Calculated properties

orthorhombic CaVSb3 (Pbcm) / r2SCAN+rVV10 / density of states at the Fermi level with spin-orbit coupling: 0.22 per eV per atom
K3Ca2UTe6 (C2/m) / r2SCAN+rVV10 shifted to the HSE06 gap / refractive index along the b axis at 589 nm: 2.34 / 589 nm refractive index for polarization 49° off the c-axis: 2.44 / RI at 589 nm (vibration direction 31° from a): 2.67
monoclinic ZrTeSe4 (P2/m) / r2SCAN+rVV10 / calculated direct band gap with SOC: 0.83 eV
monoclinic MgAg3Al (P2_1/c) / DFT-r2SCAN / calculated E_g: 0.0 eV
monoclinic Y2Rh2Sn (C2/c) / DFT-r2SCAN / stiffness matrix element C44: 28.4 GPa / stiffness matrix element C55: 33.7 GPa / stiffness matrix element C66: 46.7 GPa / stiffness matrix element C15: -15.5 GPa / stiffness matrix element C25: 5.1 GPa / stiffness matrix element C35: -2.6 GPa
trigonal KLiReF6 (P-31c) / DFT-r2SCAN / Re magnetic moment: 1.49 μB / F magnetic moment: 0.07 μB
rhombohedral Sc3Ni8Pt (R3m) / DFT-r2SCAN / Pt magnetic moment: 0.07 μB
Y2Ga3Si (Pmm2) / DFT-r2SCAN / G: 66.4 GPa / elastic modulus: 159 GPa / ν: 0.20 / ρ: 5.69 g/cm³ / bulk modulus: 85.4 GPa / A^U: 0.16
tetragonal NiPd4Cu5 (P4/mmm) / DFT-r2SCAN / nickel 3d occupation number per atom: 8.9 / occupied Ni 3d band center relative to the Fermi level: -1.79 eV / palladium 4d occupation number per atom: 9.5 / occupied Pd 4d band center relative to the Fermi level: -2.53 eV / copper 3d occupation number per atom: 9.8 / occupied Cu 3d band center relative to the Fermi level: -2.22 eV
tetragonal Cs2USe2Br2 (I4/mmm) / r2SCAN+rVV10 / U-site μ_spin magnitude (incl. SOC): 1.83 μB
K3Zn4F12 (Im-3m) / DFT-r2SCAN / CIELAB lightness L*: 6 / CIELAB a*: 11 / CIELAB b*: -8 / chroma C*: 14
paramontroseite VO2 (Pnma) / r2SCAN+U / G: 72.6 GPa / elastic modulus: 187 GPa / ν: 0.29 / ρ: 4.27 g/cm³ / bulk modulus: 122 GPa / A^U: 1.8 [experiment: density = 4 g/cm³ (paramontroseite, orthorhombic); VO2 (monoclinic M1, P21/c): bulk modulus = 213 GPa (300 K, high-pressure powder XRD)]
rhombohedral dihafnium nitride (Hf2N) (R-3m) / DFT-r2SCAN / total magnetic moment per atom: 0.0 Bohr magnetons per atom
monoclinic La2NiGaO6 (P2_1/c) / r2SCAN+U / effective mass of holes at 11° to the ab-plane normal: 0.52 m_0 / hole band mass in a direction inclined at 11° to [100]: 1.8 m_0 / b-axis hole effective mass: 2.2 m_0
Sr2Au4Ga3Si (P-4m2) / DFT-r2SCAN / gold 5d occupation number per atom: 9.6 / occupied Au 5d band center relative to the Fermi level: -5.24 eV / gallium 4s occupation number per atom: 1.5 / occupied Ga 4s band center relative to the Fermi level: -6.42 eV / gallium 4p occupation number per atom: 2.5 / occupied Ga 4p band center relative to the Fermi level: -3.09 eV
BaZrO3 (R-3) / DFT-r2SCAN / m_e* (∥ ab): 0.82 m_0 / electron effective mass along c: 0.54 m_0
Y6RhAg5 (Cmmm) / DFT-r2SCAN / unscreened Drude plasma energy: 4.26 eV / minimum unscreened ħω_p over polarizations: 3.91 eV / lowest plasmon excitation energy: 11.51 eV / plasmonic quality factor −ε_1/ε_2 at 633 nm: 0.49 / solar absorptance α_s (opaque): 39 % / daylight transmission at 10 nm thickness: 51 %
tetragonal HfTiMnRh (P4mm) / DFT-r2SCAN / 400–700 nm absorption cross section per volume of a sphere in water in the small-particle limit: 9.1 μm²/μm³ / 700–1350 nm absorption cross section per volume of a sphere in water in the small-particle limit: 4.2 μm²/μm³
Cu5Sn (C2/m) / DFT-r2SCAN / CIELAB lightness L*: 82 / CIELAB a*: 2 / CIELAB b*: 1 / chroma C*: 2
hexagonal Sr2Mg6Ga3 (P-62m) / DFT-r2SCAN / ε_2^inter(0.5 eV): 95 / ε_2^inter(0.75 eV): 49 / ε_2^inter(1 eV): 30 / ε_2^inter(1.25 eV): 25 / ε_2^inter(1.5 eV): 21 / ε_2^inter(2 eV): 14
AcMo2O7F (P2/c) / DFT-r2SCAN / nearest-neighbour Mo–O distance: 1.69 angstrom / nearest-neighbour Ac–F distance: 2.37 angstrom
Mg3NiRh2Sn3 (P-62m) / DFT-r2SCAN / cell volume per atom: 18 Å³/atom
tetragonal Ca2MgAg4Ga3 (P-4m2) / DFT-r2SCAN / nearest-neighbour Ag–Ga distance: 2.54 angstrom / nearest-neighbour Mg–Ag distance: 2.71 angstrom / nearest-neighbour Ca–Ga distance: 3.25 angstrom
hexagonal Zr5Ru19P12 (P-62m) / DFT-r2SCAN / (ρλ)_max (worst transport axis): 88.5 ×10⁻¹⁶ Ω m²
cubic Ta15Ru (Pm-3m) / DFT-r2SCAN / tantalum 5d occupation number per atom: 4.0 / occupied Ta 5d band center relative to the Fermi level: -1.80 eV / ruthenium 4d occupation number per atom: 7.2 / occupied Ru 4d band center relative to the Fermi level: -2.70 eV
TiSn (Pnma) / DFT-r2SCAN / avg. Bader charge (Ti): 1.15 e / avg. Bader charge (Sn): -1.15 e
Cs3Y3NpSe8 (R-3m) / r2SCAN+rVV10 / total magnetic moment per atom: 0.2 Bohr magnetons per atom
Hf2CrIr (Fm-3m) / r2SCAN+SOC / spin contribution to the magnetization: 0.15 T
Sr2CuO2Cl (R-3m) / DFT-r2SCAN / r2SCAN band gap without spin-orbit coupling: 2.86 eV
rhombohedral BaAgAu4Sn2 (R-3m) / DFT-r2SCAN / avg. Bader charge (Ba): 1.37 e / avg. Bader charge (Ag): 0.22 e / avg. Bader charge (Au): -0.68 e / avg. Bader charge (Sn): 0.57 e
monoclinic CmO(OH) (P2_1/m) / DFT-r2SCAN / enthalpy of formation: -2.6 eV/atom
monoclinic WPt4Cu (C2/m) / DFT-r2SCAN / (ρλ)_max (worst transport axis): 17.2 ×10⁻¹⁶ Ω m²